Simulation summary

Sb<sub>2</sub>YZr (C2/m) by HSE → calculated band-gap energy 0.0 eV
CuRhScZr (F-43m), +2.25% biaxial strain in the (001) plane, other dimensions held by LDA (VWN) → calculated band-gap energy 0.0 eV
GaLaNiPt (R3m) by GGA-PBEsol → Θ<sub>D</sub> (elastic) 228.4 K
AgCaSi<sub>3</sub> (I4mm) by r²SCAN → ρ<sub>ph</sub>(300 K) in the ab plane 21.54 μΩ cm, ρ<sub>ph</sub>(300 K) along c 103.8 μΩ cm, λ<sub>ep</sub> 0.771, electron MFP at room temperature 6.532 nm
Ag2FeSiS4 (Fmm2) by PBEsol+SOC → largest atomic spin magnetic moment 3.070 μB, largest absolute orbital contribution to an atom's magnetic moment 0.029 μB
In5AlAs6 (P-4m2) by GGA-PBEsol → lowest zone-center optical phonon frequency (negative if imaginary) 38.87 cm-1, average lattice thermal conductivity at room temperature 13.82 W/(m K), lattice thermal conductivity perpendicular to the c axis at room temperature 15.40 W/(m K), average κ<sub>L</sub> at room temperature (isotopically pure) 13.84 W/(m K)
AsCaPPd<sub>2</sub> (I4mm) by HISS → calculated band-gap energy 0.0 eV
BiClI<sub>2</sub>Zn<sub>3</sub> (Pm) by B1WC → calculated band-gap energy 0.9 eV
AsInLi (P-3m1) by PET-MAD-S 1.6 (machine-learned potential) → second-order elastic constant C<sub>44</sub> 28.41 GPa, ν (Hill average) 0.237, polycrystalline longitudinal elastic wave velocity v<sub>l</sub> 4.148 km s⁻¹, aggregate shear-wave velocity V<sub>S</sub> 2.434 km s⁻¹, Θ<sub>D</sub> (elastic) 283.4 K
BaCrNiAs2 (I-4m2), at 16 GPa by GGA-PBEsol → cell volume per atom 17 Å^3/atom
AgCsMgSe<sub>2</sub> (Cmme), on the lattice of CsMgAgS2 by GGA-PBEsol (remark: without LO-TO splitting) → maximum zone-center phonon frequency (no LO-TO splitting) 358 cm-1
B2 InRh, -3% biaxial strain in the (001) plane, other dimensions held by HSE03 (remark: without LO-TO splitting) → maximum zone-center phonon frequency (no LO-TO splitting) 206 cm-1
Al<sub>2</sub>B<sub>2</sub>N<sub>5</sub>Sc (Imm2) by r²SCAN → ΔH<sub>f</sub> -1.1 eV per atom
C15 Co<sub>2</sub>Nb (Fd-3m) by MACE-MPA-0 (machine-learned potential) (remark: without LO-TO splitting) → maximum zone-center phonon frequency (no LO-TO splitting) 314 cm-1
chalcopyrite AlCuTe<sub>2</sub> by r²SCAN → B<sub>0</sub> 59 GPa
HfSe (P-6m2), on the lattice of TiSe by PBEsol+SOC → DOS within ~0.2 eV of E<sub>F</sub> 0.080 states/eV per atom
NbO<sub>5</sub>V (P2<sub>1</sub>/m) by r2SCAN+D3(BJ) → frequency of the highest optical mode at Γ in the computed cell 1005 cm-1, energy of mixing ΔE<sub>mix</sub> (reference states: V<sub>2</sub>O<sub>5</sub> and Nb<sub>2</sub>O<sub>5</sub>, both in space group P21/m) 35.98 meV/atom
Hf4CoSi (I422) by PBEsol+DMFT → calculated band-gap energy 0.0 eV
ordered Sc<sub>0.5</sub>In<sub>0.25</sub>Al<sub>0.25</sub>N (P3m1), at 8 GPa by GGA-PBEsol → cell volume per atom 12 Å^3/atom
AsP<sub>2</sub>Sc<sub>4</sub>Te (Cmmm) by SG4 → cell volume per atom 20 Å^3/atom
LaRuCo2 (C2/m) by r²SCAN → cell volume per atom 19 Å^3/atom
beta-Sn (I41/amd), +1% uniaxial strain along [100] by r²SCAN → calculated band-gap energy 0.0 eV; vs observed: unstrained Sn (I41/amd): band gap 0 eV (a metal, no gap)
AgI<sub>6</sub>Na<sub>2</sub>Y (R3) by WC → cell volume per atom 38 Å^3/atom
C<sub>6</sub>PbSi<sub>5</sub> (P31m) by HSE (remark: doubtful: it includes the strain energy of another functional's geometry) → ΔH<sub>f</sub> 0.0 eV per atom